First-principles data

Calculations on AgMg3(CO3)4 [C2] with r2SCAN and HSE06 yield an elastic constant C11 of 151 GPa, an elastic constant C12 of 83.9 GPa, an elastic constant C13 of 83.1 GPa, an elastic constant C22 of 220 GPa, an elastic constant C23 of 50.1 GPa and an elastic constant C33 of 184 GPa.
Calculations on negative charge carriers (e⁻) in rhombohedral SnGe4Te4Se [R3m, rhombohedral] with r2SCAN+SOC (remark: The undoped crystal's own electrons and holes change the coefficient by 10 μV/K or more up to 10¹⁸ per cm³ at 600 K and up to 10¹⁹ at 900 K, and the second set's often at heavier doping and lower temperature too. Those values hang on the gap, and on giving electrons and holes the same relaxation time. r2SCAN usually makes a gap too narrow. HSE06 gives these bands a gap of 0.61 eV) yield a Seebeck coefficient S at T = 900 K and doping concentration 1e+18 cm⁻³ of -43 uV/K, a Seebeck coefficient S at T = 900 K and doping concentration 1e+19 cm⁻³ of -275 uV/K, a Seebeck coefficient S at T = 900 K and doping concentration 1e+20 cm⁻³ of -270 uV/K and a Seebeck coefficient S at T = 900 K and doping concentration 1e+21 cm⁻³ of -139 uV/K.
With DFT-r2SCAN, we obtain for L12 Ag3In a temperature coefficient of resistance (TCR) at 300 K of 0.34 % per K, a resistivity ρ at T = 77 K of 1.2 μΩ cm, a ρ_wire (8 nm, 300 K, best of three axes) of 16 μΩ cm, a current-weighted electron mean free path at 300 K of 17 nm, a Drude momentum relaxation time at 300 K of 12 fs and a Wiedemann–Franz estimate of κe at T = 300 K of 130 W m⁻¹ K⁻¹.
With r2SCAN+U+rVV10, we obtain for Mn(OH)Cl [Pnma] an average on-site force constant of Mn of 127 N/m, an average on-site force constant of O of 378 N/m, an average on-site force constant of H of 277 N/m and an average on-site force constant of Cl of 61 N/m.
With r2SCAN+rVV10, we obtain for monoclinic InSb2S4Cl [C2/m, monoclinic] (temperature: 300 K) a lattice component of thermal conductivity (κl) of 1.5 W m⁻¹ K⁻¹, a lattice thermal conductivity κl in the absence of isotopic disorder of 1.5 W m⁻¹ K⁻¹, a lattice thermal conductivity of a polycrystal with 100 nm grains of 1.2 W m⁻¹ K⁻¹, a lattice component of thermal diffusivity of 0.93 mm²/s, a volumetric heat capacity at constant volume of 1.59 MJ/(m³ K) and a specific-heat-weighted anharmonic phonon linewidth in percent of frequency of 5.4.
With r2SCAN and r2SCAN+rVV10, we obtain for rocksalt barium telluride [Fm-3m, cubic] a high-frequency dielectric constant of 5.37, an ε_ion of 5.72, a refractive index of 2.32, a birefringence of 0.000, an electronic zero-frequency reflectivity R(0) of 0.158 and a high-frequency polarizability α∞ of 12.2 Å³ per formula unit. Measurements on it find an electronic permittivity of 5.66 (rock-salt) and a refractive index of 2.44 (at 589 nm).
With DFT-r2SCAN, we obtain for the Hf 4f photoelectron line of 1T-hafnium disulfide [P-3m1, trigonal] (reference: hafnium, in space group 194) a binding energy relative to the valence band maximum of 15.42 eV, a core-level binding energy shift of 1.22 eV, an initial-state contribution to the core-level shift of 0.17 eV and a screening contribution to the core-level shift of 1.04 eV.
Calculations on rhombohedral MgCdTe2 [R3m, rhombohedral] with r2SCAN+rVV10 yield a mass-specific heat capacity at 300 K of 0.244 kJ/(kg K).
Calculations on BaCaTe4 [P4/nbm] with r2SCAN and r2SCAN+rVV10 yield a static relative permittivity of 13.
With DFT-r2SCAN, we obtain for Pr3Si2O7Cl3 [P21] (remark: signs depend on the cell's orientation) a r41 (electronic contribution) of 0.25 pm/V, a r32 (electronic contribution) of -0.07 pm/V, a r63 (electronic contribution) of 0.24 pm/V, a r52 (electronic contribution) of 0.24 pm/V, a r43 (electronic contribution) of -0.07 pm/V and a r22 (electronic contribution) of 0.39 pm/V.
With DFT-r2SCAN, we obtain for triclinic Rb4PbO4 [P-1, triclinic] a maximum polar LO phonon wavenumber of 565 cm^-1.
Calculations on orthorhombic MgPdPt2O6 [Cmmm, orthorhombic] with DFT-r2SCAN yield a percent expansion of the a axis for 1% volume expansion of 0.36, a percentage b-axis strain at 1% volumetric strain of 0.31 and a percentage change in lattice constant c for a volume change of 1% of 0.33.
Calculations on MgVO3 [Cmcm] (at 300 K) with r2SCAN+U yield a lattice component of thermal conductivity (κl) of 13 W m⁻¹ K⁻¹, a lattice thermal conductivity κl in the absence of isotopic disorder of 13 W m⁻¹ K⁻¹, a lattice thermal conductivity of a polycrystal with 100 nm grains of 7.5 W m⁻¹ K⁻¹, a lattice component of thermal diffusivity of 5.9 mm²/s, a volumetric heat capacity at constant volume of 2.14 MJ/(m³ K) and a specific-heat-weighted anharmonic phonon linewidth in percent of frequency of 1.7.
Calculations on anatase hafnium oxide [I41/amd, tetragonal] with DFT-r2SCAN (remark: without LO-TO splitting) yield an ω_max(Γ) of 655 cm^-1. Experiment gives HfO2 (P21/c) a highest zone-centre phonon of 773 cm⁻¹ (Raman scattering).
With DFT-r2SCAN, we obtain for FePt3O8 [P63mc] (at 300 K) a frequency ω at which the normalized cumulative κL of 100 nm grains reaches 50% of 82 cm^-1 and a frequency ω at which the normalized cumulative κL of 100 nm grains reaches 90% of 170 cm^-1.
Calculations on monoclinic Ge3AsP2 [C2/m, monoclinic] with r2SCAN+rVV10 yield a first moment of the normalized germanium partial phonon density of states of 193 cm^-1, a first moment of the normalized arsenic partial phonon density of states of 168 cm^-1 and a first moment of the normalized phosphorus partial phonon density of states of 286 cm^-1.
With r2SCAN+U and HSE06, we obtain for monoclinic LiMoP2O7 [P21, monoclinic] an elastic constant C46 of -16.3 GPa.
Calculations on hole-type charge carriers in tetragonal Cu2HgSiSe4 [I-42m, tetragonal] with r2SCAN+SOC (remark: The undoped crystal's own electrons and holes change the coefficient by 10 μV/K or more up to 10¹⁸ per cm³ at 300 K, up to 10¹⁹ at 600 K and up to 10²⁰ at 900 K, and the second set's often at heavier doping and lower temperature too. Those values, of which some even have their sign reversed, hang on the gap, and on giving electrons and holes the same relaxation time. r2SCAN usually makes a gap too narrow. HSE06 gives these bands a gap of 0.88 eV) yield a Seebeck coefficient S at T = 900 K and doping concentration 1e+18 cm⁻³ of -101 uV/K, a Seebeck coefficient S at T = 900 K and doping concentration 1e+19 cm⁻³ of -16 uV/K, a Seebeck coefficient S at T = 900 K and doping concentration 1e+20 cm⁻³ of 310 uV/K and a Seebeck coefficient S at T = 900 K and doping concentration 1e+21 cm⁻³ of 181 uV/K.
With HSE06+SOC, we obtain for hole-type charge carriers in triclinic BiMgO(AsO4) [P-1, triclinic] a Seebeck coefficient S at T = 900 K and doping concentration 1e+18 cm⁻³ of 758 uV/K, a Seebeck coefficient S at T = 900 K and doping concentration 1e+19 cm⁻³ of 560 uV/K, a Seebeck coefficient S at T = 900 K and doping concentration 1e+20 cm⁻³ of 362 uV/K and a Seebeck coefficient S at T = 900 K and doping concentration 1e+21 cm⁻³ of 165 uV/K.
Calculations on rhombohedral YBiSe3 [R3m, rhombohedral] with DFT-HSE06 yield a high-frequency dielectric constant of 9.25, a refractive index of 3.04, a birefringence of 0.550, an electronic zero-frequency reflectivity R(0) of 0.255 and a high-frequency polarizability α∞ of 25.0 Å³ per formula unit.
Calculations on tetragonal FrLiPo [P4/nmm, tetragonal] with r2SCAN+rVV10 (remark: without LO-TO splitting) yield an ω_max(Γ) of 293 cm^-1.
Calculations on monoclinic AsSe2 [C2/m, monoclinic] with HSE06+SOC yield a Seebeck coefficient at zero doping and 600 K with 1/τ(E) ∝ DOS(E) of 262 uV/K and a Seebeck coefficient at zero doping and 900 K with 1/τ(E) ∝ DOS(E) of 226 uV/K.
Calculations on orthorhombic Mg14ZnMnO16 [Pmmm, orthorhombic] with r2SCAN+U yield a vibrational Helmholtz energy A_vib at 50 K of 71 meV per atom, a vibrational Helmholtz energy A_vib at 100 K of 71 meV per atom, a vibrational Helmholtz energy A_vib at 200 K of 66 meV per atom, a vibrational Helmholtz energy A_vib at 298 K of 54 meV per atom, a vibrational Helmholtz energy A_vib at 600 K of -17 meV per atom and a vibrational Helmholtz energy A_vib at 1000 K of -167 meV per atom.
With DFT-r2SCAN, we obtain for Cu4Ge [I4/m] a ρ(300 K) of 7 μΩ cm.